| Crystal | Symmetry | System | experimental value | Method | Remark | Result |
|---|---|---|---|---|---|---|
| α-Ca | - | -1.5% uniaxial strain along [111] | unstrained Ca (Fm-3m): band gap = 0 eV (a metal, no gap) | hybrid DFT (HSE06) | - | calculated bandgap 0.0 eV |
| tetragonal Ti<sub>2</sub>Ge | I4/mcm | on the lattice of Hf2Ge | - | r2SCAN+SOC | - | average DOS within approximately ±0.2 eV of the Fermi level 0.611 states/eV per atom |
| monoclinic Ag<sub>4</sub>CuCd | C2/m | - | - | hybrid DFT (HSE06) | - | frequency of the lowest Γ-point optical mode (negative values denote imaginary frequencies) 61.44 cm-1 |
| monoclinic GaFe<sub>2</sub>Zr<sub>2</sub> | C2/m | - | - | PBEsol+DMFT | - | largest persistent d-electron local moment in the paramagnet 0.391 μ_B; maximum instantaneous local moment of a d shell 1.819 μ_B; quasiparticle mass enhancement factor m*/m<sub>b</sub> 1.341 |
| orthorhombic ordered InP<sub>0.75</sub>As<sub>0.25</sub> | Pmm2 | - | - | PET-OMat-S (machine-learned potential) | - | frequency of the lowest Γ-point optical mode (negative values denote imaginary frequencies) 53.71 cm-1; directionally averaged lattice thermal conductivity κ<sub>L</sub> at 300 K 34.41 W/(m K); average κ<sub>L</sub> at 300 K (isotopically pure) 34.52 W/(m K) |
| orthorhombic ordered CuIn<sub>0.5</sub>Ga<sub>0.5</sub>SeS | Fmm2 | -2.25% uniaxial strain along [010], other dimensions held | CuIn0.5Ga0.5SeS (alloy, I-42d): band gap = 1.56 eV (nanostructure, 295 K, optical absorption) | B1WC | - | calculated bandgap 1.1 eV |
| ZrSiS | P4/nmm | - | volume = 16.95 Å³/atom (diffraction) | PET-OMAD-S (machine-learned potential) | - | mean atomic volume 17 Å3/atom |
| monoclinic SrC<sub>2</sub>N<sub>2</sub>Se<sub>2</sub> | C2/c | - | - | DFT (PBEsol) | without LO-TO splitting | highest Γ-point phonon frequency 2035 cm-1 |